Computed values

Task: estimate the LDA result for Ga2 Nb1 Ti1 in Pmmm (biaxially strained by -1.5% in the (001) plane).
Answer: lowest optical-branch frequency at the BZ center (negative for an imaginary mode) 102.8 cm^-1

Task: estimate the r²SCAN result for Si2 Zr1 in I4/mmm.
Answer: DOS within ~0.2 eV of EF 0.710 states/eV per atom, Fermi velocity averaged over the Fermi surface 5.146 10⁵ m/s and total-energy difference E − E_Cmcm 316.9 meV per atom

Q: What does r2SCAN+rVV10 give for a sheet of BAs?
A: The electron affinity is 4.12 eV.

Task: estimate the r2SCAN+rVV10 result for Bi1 Pb1 Sb1 Sn1 in R3m (pressurized to 1.5 GPa).
Answer: DOS within ~0.2 eV of EF 0.544 states/eV per atom

Q: What does PET-OMat-S (machine-learned potential) give for InGa2AuSb4 in Pmm2 (remark: without LO-TO splitting)?
A: The ω_max(Γ) is 203 cm^-1.

Q: What does GGA-PBEsol give for PdNiSi2 in Pmn21 (-1% uniaxial strain along [001])?
A: The maximum first-shell bond length around palladium is 2.801 Å and the ⟨ε⊥⟩ is 0.385 %.

Q: What does PET-MAD-S 1.6+D3(BJ) (machine-learned potential) give for Li1 S2 Sb1 in P-3m1 (remark: without LO-TO splitting)?
A: The ω_max(Γ) is 339 cm^-1.

Q: What does SevenNet-0 (machine-learned potential) give for ordered Cd0.5Zn0.5O in R3m?
A: The elastic stiffness constant C44 is 20.03 GPa, the Poisson's ratio (Hill) is 0.389, the polycrystalline P-wave velocity is 4.863 km/s, the polycrystalline shear wave velocity is 2.074 km/s and the Debye temperature from elastic constants is 285.4 K.

Q: What does PET-OMat-S (machine-learned potential) give for TiWRuAg in P4mm?
A: The lowest optical-branch frequency at the BZ center (negative for an imaginary mode) is 104.5 cm^-1.

Task: estimate the GGA-PBEsol result for Al1 Pt6 Zn1 in P4/mmm (in the unit cell of Pt6ZnSn).
Answer: DOS within ~0.2 eV of EF 0.847 states/eV per atom

Q: What does GGA-PBE give for Nb1 Si4 W1 in Amm2?
A: The DOS within ~0.2 eV of EF is 0.570 states/eV per atom.

Q: What does B3LYP give for F6 Ni1 Zr1 in Fm-3m?
A: The theoretical energy band gap is 6.03 eV.

Q: What does GGA-PBE give for ordered In0.5Al0.5Sb in R3m?
A: The unit-cell parameter a is 4.545 Å, the c is 22.28 Å, the density is 4.815 g/cm^3, the mean nearest-neighbour distance is 2.740 Å, the shortest Sb nearest-neighbour distance is 2.692 Å and the maximum first-shell bond length around antimony is 2.867 Å.

Q: What does MS2 give for Mg1 Os2 Sc1 Y4 in R-3m (remark: doubtful: it includes the strain energy of another functional's geometry)?
A: The formation energy is 0.01 eV/atom.

Task: estimate the rev-vdW-DF2 result for 2H-MoTe2 in P63/mmc.
Answer: GH 30.98 GPa, Young's modulus (Voigt–Reuss–Hill average) 73.94 GPa, elastic stiffness constant C11 125.5 GPa, elastic stiffness constant C12 31.30 GPa and elastic stiffness constant C13 12.15 GPa

Task: estimate the GGA-PBEsol result for As3 Ca2 In3 in P4mm ([110] axis strained uniaxially by -1%).
Answer: unit-cell parameter a 4.412 Å, c 9.448 Å, density 5.863 g/cm^3, mean nearest-neighbour distance 2.965 Å, shortest Ca nearest-neighbour distance 3.007 Å and maximum first-shell bond length around calcium 3.593 Å

Task: estimate the PET-OMAD-S (machine-learned potential) result for Ca1 Cu1 P1 in P63/mmc ([0001] axis strained uniaxially by -1.5%).
Answer: energy difference ΔE with respect to the unstrained lattice 1.062 meV per atom and tension-positive uniaxial stress -1.274 GPa

Q: What does PET-OMat-S (machine-learned potential) give for MnFeAgGe in F-43m (remark: without LO-TO splitting)?
A: The ω_max(Γ) is 202 cm^-1.

Q: What does r2SCAN+rVV10 give for Al1 In2 P1 Sb2 in Imm2?
A: The theoretical Eg^dir is 0.468 eV.

Task: estimate the GGA-PBEsol result for Pb1 Se5 Sn4 in I4/mmm ([100] axis strained uniaxially by +0.75%).
Answer: energy difference ΔE with respect to the unstrained lattice 0.261 meV per atom and tension-positive uniaxial stress 0.436 GPa

Q: What does PET-MAD-S 1.6 (machine-learned potential) give for Al3 In1 Na8 Pb4 in P-6m2?
A: The formation energy is -0.08 eV/atom.

Task: estimate the GGA-PBE result for ilmenite TiFeO3 in R-3 (+4.5% shear strain between [1-100] and [0001]).
Answer: theoretical energy band gap 0.00 eV

When unstrained TiN (Fm-3m) is measured, the volume is 9.49 Å³/atom (diffraction).
Q: What does GGA-PBE give for δ-TiN (biaxially strained by +2% in the (110) plane)?
A: The atomic volume is 9.9 Å³ per atom.

Task: estimate the Stillinger-Weber (force field) result for Hg1 Te6 Zn5 in Pm.
Answer: atomic volume 29.2 Å³ per atom

Q: What does GGA-PBEsol give for Co1 Fe2 Ni1 in Pmmm?
A: The unit-cell parameter a is 2.474 Å, the lattice constant b is 3.492 Å, the c is 4.979 Å, the density is 8.854 g/cm^3 and the mean nearest-neighbour distance is 2.472 Å.

Task: estimate the r²SCAN result for Ni3 Pd1 in Fm-3m.
Answer: atomic volume 11.8 Å³ per atom

Q: What does SevenNet-0 (machine-learned potential) give for Cu1 F2 Li1 in P4/mmm (remark: doubtful: it relaxed to a cell whose proportions differ from the given one's by over 8%; without LO-TO splitting)?
A: The ω_max(Γ) is 285 cm^-1.

Task: estimate the GGA-PBE result for Mo1 O9 Te2 in P4/mmm.
Answer: formation energy -1.06 eV/atom

Task: estimate the LDA result for Mo1 Re1 S4 in P-6m2 (remark: doubtful: it includes the strain energy of another functional's geometry).
Answer: formation energy -0.80 eV/atom

Task: estimate the GGA-PBE result for Mg7 Ta1 in Fm-3m.
Answer: lowest optical-branch frequency at the BZ center (negative for an imaginary mode) 89.69 cm^-1

Experimentally, unstrained Cr2 Fe1 S4 (normal spinel, Fd-3m) has a saturation moment per atom of 0.2686 μB (single crystal, 4.2 K, SQUID magnetometry).
Task: estimate the HSE06 result for Cr2 Fe1 S4 in Fd-3m ([110] axis strained uniaxially by +2.4%).
Answer: magnetic moment 0.29 Bohr magnetons per atom

Q: What does r²SCAN give for Cd1 Ge3 Mg2 O6 in Cm?
A: The formation energy is -1.72 eV/atom.